| Formula | Symmetry | Case | Functional | Remark | Result | expt. |
|---|---|---|---|---|---|---|
| Hf₂VN₃ | Immm, No. 71 | - | r²SCAN | - | formation energy -1.71 eV/atom | - |
| CrVO₅ | P4/n, No. 85 | bands: r2scan | r²SCAN | - | width of the frontier d band 1.03 eV; strongest hopping in the frontier d bands 0.118 eV; dimensions in which the strong hoppings join the ions 2; spread of the frontier d orbitals' levels 0.00 eV | - |
| Li₄AgI₅ | I4/m, No. 87 | - | HSEsol | - | net magnetic moment 0.00 μB/atom | - |
| Cs₂NaAgBr₆ | I4/m, No. 87 | - | r2SCAN+rVV10 | - | volume 33.3 Å³/atom | - |
| cubic perovskite lanthanum aluminum oxide | - | - | GGA-PBE | - | volume 11.1 Å³/atom | volume 11.11 Å³/atom (diffraction) |
| Tl₂Hg₃Se₃S | Cc, No. 9 | - | HSE06+D3 | - | formation energy -0.32 eV/atom | - |
| Li9GeAsS | Imm2 | - | HSE | - | volume 14.1 Å³/atom | - |
| PbSbO₂Br | Cmcm, No. 63 | - | r2SCAN+rVV10 | - | formation energy -1.39 eV/atom | - |
| sodium peroxide | Pnma, No. 62 | - | the RPA on the volume (on PBEsol's orbitals) | - | volume by the RPA 12.39 Å³ per atom | Na2O2 (P-62m): volume 12.48 Å³/atom (diffraction) |
| GeAsS | P3m1, No. 156 | - | r2SCAN+D4 | - | volume 22.4 Å³/atom | - |
| YCo₃Ni₂ | P6/mmm, No. 191 | - | r2SCAN+rVV10 | - | net magnetic moment 0.96 μB/atom | - |
| aurous cyanide | P6mm, No. 183 | - | HSE | - | calculated band gap 1.84 eV | - |
| B₄O₅S | P2₁/m, No. 11 | - | r2SCAN+rVV10 | - | density 2.14 g/cm³; energy above competing phases 97 meV/atom; cohesive energy 6.39 eV/atom | - |
| Ca2(CN2)Cl2 | C2/m | - | r²SCAN | - | bulk modulus 54 GPa | - |
| MnTcO₃ | P1̄, No. 2 | - | r2SCAN+U+rVV10 | - | density 6.02 g/cm³; energy above competing phases 20 meV/atom | - |
| BiCdO₂I | I4mm, No. 107 | - | r²SCAN | - | formation energy -1.12 eV/atom | - |
| Li₄Sc₂P₃Cl | P3̄m1, No. 164 | - | HSE | - | calculated least direct gap 0.99 eV | - |
| Cs₅GdO₄ | R3, No. 146 | - | GGA-PBE | - | formation energy -1.62 eV/atom | - |
| SrHgF4 | I41/amd | - | r2SCAN+rVV10 | - | bulk modulus 92 GPa | - |
| Ni₂(PO₄)F | P1̄, No. 2 | - | a test of r2SCAN+U's magnetic order (no splitting calculated) | - | mean altermagnetic splitting in HSE06 0.000 eV | - |
| zirconium oxide | I4/m, No. 87 | - | HSE | - | calculated band gap 5.85 eV | ZrO2 (P21/c): band gap 5.5 eV |
| LiSiB | Pnma, No. 62 | no spin | r²SCAN | - | density 2.39 g/cm³; cohesive energy 4.24 eV/atom | - |
| LiCuMnSe2 | Fdd2 | - | r²SCAN | - | net magnetic moment 0.00 μB/atom | - |
| barium neodymium niobate | I4/m, No. 87 | no spin | GGA-PBE | 4f levels left out | calculated least direct gap 3.13 eV | - |
| LiCo(CN₂)₂ | P3̄m1, No. 164 | no spin | r²SCAN | - | volume 9.4 Å³/atom | - |
| Cr2SbAsO6 | Pmc21 | - | HSE | - | calculated least direct gap 2.53 eV | - |
| Lu4Ni2C5 | Pmm2 | - | r²SCAN | - | net magnetic moment 0.00 μB/atom | - |
| OsRe₂S₄Cl₂ | C2/m, No. 12 | - | GGA-PBE | - | formation energy -0.60 eV/atom | - |
| LiSiON | Pca2₁, No. 29 | - | GW (G0W0 from r2SCAN) | - | calculated band gap 8.33 eV | - |
| Be₂BPO₆ | P2₁, No. 4 | - | r²SCAN | - | calculated band gap 6.93 eV | - |
| CaRh₂As₂ | I4/mmm, No. 139 | no spin | r²SCAN | - | bulk modulus 105 GPa | - |
| betaI-lithium cobalt silicate | - | - | r2SCAN+U | - | calculated band gap 4.04 eV | - |